We ran PBE+D3(BJ) on Br2ClCsPb [P4/mmm] (uniaxially strained by -4.5% along [100]) and found that its electron effective mass is 0.20 m_e.

We ran CHGNet 0.3.0 (machine-learned potential) on InN and found that its volume is 16 Å³/atom. When it is measured, the volume is 15.39 Å³/atom (diffraction).